Simulation summary

ordered Al0.25In0.75Sb (#215) by DFT-PBEsol -> bulk elastic modulus 44 GPa
ordered InSb0.5As0.5 (#115) by DFT-PBEsol -> shear modulus (VRH average) 22.03 GPa, Young's modulus (Voigt–Reuss–Hill average) 57.39 GPa, max. Γ phonon freq. (computed cell) 196.7 1/cm, enthalpy of mixing ΔH_mix from the F-43m end members InAs and InSb 21.21 meV per atom, Poisson's ratio ν_H in the Hill approximation 0.303, polycrystalline longitudinal sound velocity 3.715 km/s
B2PSb (#115) by rSCAN -> average electron effective mass 0.31 m0
zinc oxide, ε_biax = -1% in the (0001) plane by DFT-r2SCAN -> computed energy band gap 1.21 eV; vs measured: unstrained ZnO (wurtzite, P63mc): band gap 3.37 eV (bulk)
Pt2In3 (#164) by DFT-PBEsol -> electronic density of states near the Fermi level (within about 0.2 eV) 0.225 states/eV per atom, direction-averaged Drude plasma frequency 5.263 eV, ω_p (basal plane) 5.733 eV, unscreened plasma frequency along c 4.167 eV, product of resistivity and electron mean free path, averaged over directions 18.23 10⁻¹⁶ Ω m², ρ_0λ within the basal plane 15.62 10⁻¹⁶ Ω m²
AuCuSn2 (P-3m1) by DFT-PBEsol -> volume per atom 20.3 Å3/atom
AlB2-type scandium diboride, shear strain of +4.5% between the [11-20] and [0001] directions by WC -> electronic density of states near the Fermi level (within about 0.2 eV) 0.305 states/eV per atom, average electron speed at the Fermi level 6.037 10⁵ m/s, E(ε) − E(0) 11.65 meV per atom, τ_shear 8.386 GPa
NbIn3 (#225) by DFT-PBE -> volume per atom 22.9 Å3/atom
GeSi2 (#119) by HSE03 -> computed E_g^dir 1.021 eV
CaTiO3 (R-3) by DFT-PBEsol -> bulk elastic modulus 148 GPa; vs measured: CaTiO3 (GdFeO3-type perovskite, Pnma): bulk modulus 171 GPa (isothermal, from high-pressure compression)
L12 ScAl3 (Pm-3m) by MACE-MPA-0 (machine-learned potential) -> volume per atom 17.3 Å3/atom
NaAg2 (#227) by DFT (LDA) (remark: without LO-TO splitting) -> maximum zone-center phonon frequency (no LO-TO splitting) 240 1/cm
D022 tantalum trialuminide (#139), 6 GPa by EAM (force field) -> volume per atom 16.0 Å3/atom; vs measured: TaAl3 (I4/mmm) at ambient pressure: volume 15.75 Å³/atom (293 K, diffraction)
CdZnSeTe (#160), cell parameters taken from HgZnSeTe by DFT-PBEsol -> computed energy band gap 0.00 eV
B4 magnesium sulfide by AM05 -> volume per atom 22.7 Å3/atom; vs measured: MgS (Fm-3m): volume 17.61 Å³/atom (diffraction)
hexagonal NiSe (P63/mmc) by DFT-PBE -> electronic density of states near the Fermi level (within about 0.2 eV) 0.660 states/eV per atom, average electron speed at the Fermi level 4.238 10⁵ m/s
V3W (Fm-3m) by PET-OMAD-S (machine-learned potential) -> formation energy from the elements -0.05 eV atom⁻¹
titanium nitride, uniaxially strained by +1.6% along [111] by DFT-r2SCAN -> ρ_0λ within the basal plane 5.927 10⁻¹⁶ Ω m², ρ_0λ along c 6.272 10⁻¹⁶ Ω m², E(ε) − E(0) 3.247 meV per atom, longitudinal stress in uniaxial tension (+) or compression (−) 6.932 GPa
B1 barium sulfide, ε_biax = +2.4% in the (001) plane by PBE+D3(BJ) -> E(ε) − E(0) 12.39 meV per atom, average in-plane stress (σ_xx + σ_yy)/2 (tensile > 0) 2.386 GPa
Li3Ga2 (#166) by SevenNet-0 (machine-learned potential) -> volume per atom 15.2 Å3/atom; vs measured: volume 15.30 Å³/atom (diffraction)
ordered ZnS0.5Te0.5 (#115), ε_biax = +3.6% in the (001) plane by DFT-PBEsol -> average electron effective mass 0.11 m0
L12 Ni3Ge by DFT (LDA) (remark: doubtful) -> electronic density of states near the Fermi level (within about 0.2 eV) 0.465 states/eV per atom
Al2BSb3 (#156) by PET-OMAD-S (machine-learned potential) -> volume per atom 25.2 Å3/atom
rock-salt KCl (Fm-3m) by PW91 -> average electron effective mass 0.45 m0; vs measured: electron mass 0.922 m_e (polaron mass, low temperature, cyclotron resonance)